Calculated properties

crystal & space group & case & experiment & method & remark & result \\
\hline
As3 Ca2 Mg5 N2 & I4/mmm & point defect Sn$_{\mathrm{As}}$ (12-fold site), 1 in 12 & - & HSE06 & - & density of states within about 0.4 eV of the Fermi level 0.184 states/eV per atom \\
ordered Ga$_{0.2}$Al$_{0.8}$P$_{0.4}$Sb$_{0.6}$(0 1 0) slab & Cm & 6.2 Å film & - & HSE06 & - & calculated smallest direct gap 0.988 eV \\
Fe1 Pt1 Sb2 Ti2 & Fdd2 & point defect Si$_{\mathrm{Sb}}$, 1 in 8 & - & PBEsol & doubtful: the moment doesn't fit the electron count, so bands are partly filled on this k-mesh & net spin moment of the cell 0.821 μB; largest spin moment on one atom 0.335 μB \\
Cu2 Mg1 O3 & Pmmn & point defect Na$_{\mathrm{Cu}}$, 25% Na & - & r2SCAN & - & density of states within about 0.4 eV of the Fermi level 0.296 states/eV per atom \\
ordered Sn$_{0.4}$Ge$_{0.6}$ & I4$_{1}$ & point defect Ge$_{\mathrm{i}}^{0}$, 30-atom cell, Sn-rich & - & optPBE-vdW & doubtful: it includes the strain energy of another functional's geometry & defect formation energy 2.8 eV \\
Mg1 O5 Ti1 Zr1 & Cmc2$_{1}$ & point defect N$_{\mathrm{O}}$ (site 5 of 5), 5% N & - & HSE06 & - & calculated widest gap near the Fermi level 2.422 eV; calculated gap between filled and empty levels 2.422 eV; net spin moment of the cell 1 μB; largest spin moment on one atom 0.668 μB \\
Al2 In1 N6 Sc3 & Pm & point defect Pb$_{\mathrm{Sc}}$ (site 2 of 3), 1 in 12 & - & r2SCAN+rVV10 & - & calculated widest gap near the Fermi level 0.903 eV; calculated gap between filled and empty levels 0.128 eV \\
Sn3O4 & P21/c & Na substituting for Sn (3-fold site), 1 in 12 & Sn3O4 (P21/c): band gap = 2.46 eV (powder, nanostructure, UV-vis diffuse reflectance) & LDA & - & calculated widest gap near the Fermi level 1.482 eV; calculated gap between filled and empty levels 0.000 eV \\
NbW & P4/nmm & - & - & HSE06 & - & density of states within about 0.4 eV of the Fermi level 0.597 states/eV per atom \\
HfPd2Ag & P4/mmm & (110) surface, 12.0 Å film & - & LDA & - & density of states within about 0.2 eV of the Fermi level 0.413 states/eV per atom \\
Ag1 Cl6 Cu1 Tl2 & I4/mmm & - & - & r2SCAN & - & lattice constant a 6.933 Å; lattice constant c 10.26 Å; density 5.339 g/cm³; mean distance to the nearest neighbour 2.556 Å; shortest distance between two atoms 2.264 Å \\
As2 Na3 Sb1 Sr3 & P$\bar{6}$2m & - & - & PBEsol & - & volume 28 Å³/atom \\
ullmannite-type IrBiSe(0 0 1) slab & - & 9.4 Å film & - & PBEsol & - & work function 4.6 eV \\
Mo1 Nb1 W4(1 0 0) slab & C2/m & 15.5 Å film & - & HSE06 & - & work function 4.3 eV \\
Pb7 S2 Se2 Te3 & P$\bar{1}$ & point defect Pb$_{\mathrm{Se}}^{0}$, 28-atom cell, from the pure elements & - & LAK & doubtful: it includes the strain energy of another functional's geometry & defect formation energy 3.4 eV \\
Ag4 Al1 Au1 Cu3 & Cm & - & - & PBEsol & - & energy of formation 0.0 eV/atom \\
Sr5Ca & P4/mmm & (101) surface, 13.2 Å film & - & r2SCAN & - & mean distance to the nearest neighbour 4.077 Å; distance between the film's outermost nuclei 12.04 Å; shortest distance between two atoms 3.971 Å \\
Al2 Cu2 Ni1 & - & slab model of the (0001) surface, about 10 Å thick (on the ordered crystal's own axes) & - & PBEsol & - & lattice constant a 2.679 Å; mean distance to the nearest neighbour 2.527 Å; height between the outermost atoms 8.050 Å \\
LaIrZn & - & (11-20) film, about 11 Å thick, with Co for the outermost Ir & - & r2SCAN & - & work function 3.3 eV \\
CoC$_{4}$N$_{2}$H$_{4}$Cl$_{2}$ & Cmmm & ultrathin sheet, 1 layer & - & HSE06 & - & net moment 0.2 μB/atom \\
Ge3 Pu1 & P4/mmm & point defect W$_{\mathrm{Pu}}$, 1 in 8 & - & PBEsol & - & lattice constant a 4.204 Å; lattice constant c 4.100 Å; change in volume per atom -0.351 % \\
ordered InTe$_{0.375}$Se$_{0.375}$S$_{0.25}$ & Pm & - & - & r2SCAN+D3(BJ) & - & lattice constant a 7.084 Å; lattice constant b 4.101 Å; lattice constant c 17.32 Å \\
Ti8Mn2Co5Rh & I4/mmm & - & - & PET-OMat-S (machine-learned potential) & - & energy of formation -0.4 eV/atom \\
Au1 Pt2 Ru1 & R$\bar{3}$m & - & - & PBEsol & - & energy of formation 0.1 eV/atom \\